{"compound": "ScNbSi2", "space_group": "Pmc2_1", "system": "-1.5% (001) biaxial strain", "method": "PBE", "near-Fermi-level density of states (DOS, window half-width ≈ 0.2 eV) [states/eV per atom]": 0.271, "E_strained − E_unstrained [meV/atom]": 6.396, "average in-plane stress (tensile positive) [GPa]": -4.096}
{"compound": "NiAgIn", "space_group": "P3m1", "method": "SevenNet-l3i5 (machine-learned potential)", "remark": "without LO-TO splitting", "top zone-centre optical mode [cm⁻¹]": 251}
{"compound": "FeNiB2", "space_group": "Pmn2_1", "system": "uniaxial strain ∥ [100]: +1.5%", "method": "PBE", "E_strained − E_unstrained [meV/atom]": 1.059, "σ (uniaxial, tension positive) [GPa]": 3.795}
{"compound": "PbSnAs2", "space_group": "R3m", "system": "at 4 GPa", "method": "PBE+D3(BJ)", "a-axis lattice constant [angstrom]": 4.018, "cell parameter along the c axis [angstrom]": 25.46, "ρ [g cm⁻³]": 6.658, "average nearest-neighbor distance [angstrom]": 2.616, "shortest bond length from Pb to its first coordination sphere [angstrom]": 2.729, "distance from Pb to its farthest first-shell neighbor [angstrom]": 2.729}
{"compound": "HfMoN2", "space_group": "P-6m2", "system": "+1.5% biaxial strain in the (11-20) plane", "method": "PBEsol", "average volume per atom [Å^3/atom]": 10.8}
{"compound": "Eu3GaO", "space_group": "Pm-3m", "method": "PBE", "a-axis lattice constant [angstrom]": 4.951, "ρ [g cm⁻³]": 7.409, "average nearest-neighbor distance [angstrom]": 2.681}
{"compound": "KNaNiF4", "space_group": "Fmm2", "method": "PBE", "ΔEf [eV/atom]": -2.31}
{"compound": "MoSeTe", "space_group": "P-6m2", "system": "+2.4% (0001) biaxial strain", "method": "LDA", "E_strained − E_unstrained [meV/atom]": 14.12, "average in-plane stress (tensile positive) [GPa]": 4.440}
{"compound": "Zr2Hf3N5", "space_group": "R-3m", "method": "PET-OMat-S (machine-learned potential)", "lowest optical-branch frequency at the BZ center (negative for an imaginary mode) [cm⁻¹]": 79.08}
{"compound": "wurtzite LiF", "space_group": "P6_3mc", "system": "external pressure of 6 GPa", "observed": "LiF (Fm-3m) at ambient pressure: volume 8.17 Å³/atom (diffraction)", "method": "PBEsol", "average volume per atom [Å^3/atom]": 8.7}
{"compound": "GePbCSn", "space_group": "P-4m2", "system": "-1.6% biaxial strain in the (001) plane", "method": "PBE+D3(BJ)", "average volume per atom [Å^3/atom]": 23.6}
{"compound": "HfZr4C2N3", "space_group": "Cm", "method": "PET-MAD-S 1.6 (machine-learned potential)", "lowest optical-branch frequency at the BZ center (negative for an imaginary mode) [cm⁻¹]": 123.3}
{"compound": "SnC9Si6", "space_group": "P3m1", "method": "PBE", "ρ [g cm⁻³]": 3.781, "average nearest-neighbor distance [angstrom]": 1.832, "a-axis lattice constant [angstrom]": 2.977, "cell parameter along the c axis [angstrom]": 22.62, "mean distance d_avg of the 4 nearest atoms from the C site [angstrom]": 1.829}
{"compound": "Pb2Hg6SeSTe6", "space_group": "R3m", "method": "PET-OMat-S (machine-learned potential)", "ΔEf [eV/atom]": -0.16}
{"compound": "InGa3Te4", "space_group": "P3m1", "system": "uniaxial strain ∥ [1-100]: +1%", "method": "PBE+D3(BJ)", "average volume per atom [Å^3/atom]": 31.1}
{"compound": "ZnTe", "space_group": "F-43m", "system": "-1% biaxial strain in the (001) plane", "observed": "unstrained ZnTe (zincblende, F-43m): band gap 2.28 eV (300 K)", "method": "WC", "calculated smallest valence-to-conduction band gap at the same k-point [eV]": 1.224}
{"compound": "IrPdNi2Si2Ge2", "space_group": "Pm", "method": "PBEsol", "ρ [g cm⁻³]": 9.295, "average nearest-neighbor distance [angstrom]": 2.349, "a-axis lattice constant [angstrom]": 5.328, "b [angstrom]": 3.457, "cell parameter along the c axis [angstrom]": 5.989, "cell angle beta (conventional cell) [deg]": 90.15}
{"compound": "TaVSi4", "space_group": "P6_222", "method": "PET-OMat-S (machine-learned potential)", "lowest optical-branch frequency at the BZ center (negative for an imaginary mode) [cm⁻¹]": 84.32}
{"compound": "GeSi3O8", "space_group": "C2/m", "system": "+1% (010) biaxial strain", "method": "r2SCAN", "conduction-band effective mass [mₑ]": 0.46}
{"compound": "pilsenite (Bi4Te3)", "space_group": "R-3m", "method": "PET-OMat-S (machine-learned potential)", "ΔEf [eV/atom]": -0.16}
{"compound": "PbSiGe2", "space_group": "R3m", "method": "PET-MAD-S 1.6 (machine-learned potential)", "ΔEf [eV/atom]": 0.22}
{"compound": "CdZn3SSe3", "space_group": "R3m", "system": "uniaxial strain ∥ [1-100]: +2%", "method": "Stillinger-Weber (force field)", "E_strained − E_unstrained [meV/atom]": 2.629, "σ (uniaxial, tension positive) [GPa]": 1.815}
{"compound": "hexagonal GaN", "system": "-1.5% (11-20) biaxial strain", "observed": "unstrained GaN (P63mc): volume 11.52 Å³/atom (diffraction)", "method": "PBE+D3(BJ)", "average volume per atom [Å^3/atom]": 11.3}
{"compound": "L12 Ni3Fe", "space_group": "Pm-3m", "system": "at 5 GPa", "observed": "Ni3Fe (Cu3Au type, Pm-3m) at ambient pressure: saturation moment per atom 1.2 μB (0 K, ordered state)", "method": "WC", "total magnetic moment per atom [μB per atom]": 1.18}
{"compound": "wurtzite ZnS", "space_group": "P6_3mc", "observed": "C44 28.6 GPa", "method": "PET-OMAD-S (machine-learned potential)", "elastic stiffness constant C44 [GPa]": 29.40}
{"compound": "GeSSe", "system": "atomically thin sheet, biaxially strained in plane by +0.8%", "method": "HSE06", "calculated smallest valence-to-conduction band gap at the same k-point [eV]": 1.494}
{"compound": "alpha-quartz SiO2", "system": "ε = +2.25% along [0001], all other strain components zero", "observed": "unstrained SiO2 (P3221): highest zone-centre phonon 1157 cm⁻¹ (1.5 K, infrared reflectivity fit)", "method": "PBEsol", "remark": "without LO-TO splitting", "top zone-centre optical mode [cm⁻¹]": 1148}
{"compound": "beta-PbO2", "space_group": "P4_2/mnm", "system": "ε = -3% along [001], all other strain components zero", "method": "PW91", "E_strained − E_unstrained [meV/atom]": 10.23, "σ (uniaxial, tension positive) [GPa]": -7.223}
{"compound": "Os4CdB4Pb", "space_group": "Cmmm", "method": "PBE", "ρ [g cm⁻³]": 14.39, "average nearest-neighbor distance [angstrom]": 2.220, "a-axis lattice constant [angstrom]": 2.991, "b [angstrom]": 14.87, "cell parameter along the c axis [angstrom]": 5.830, "mean distance d_avg of the 6 nearest atoms from the Os site [angstrom]": 2.281}
{"compound": "YScSi2O7", "space_group": "C2", "method": "PBE", "calculated band gap [eV]": 4.61}
{"compound": "ZnMn2Se4", "space_group": "Fd-3m", "system": "uniaxial strain ∥ [001]: +1%", "method": "PBEsol", "total magnetic moment per atom [μB per atom]": 1.08}
{"compound": "Bi2FeAlO6", "space_group": "P4/mmm", "system": "external pressure of 1.5 GPa", "method": "optB88-vdW", "calculated band gap [eV]": 0.00}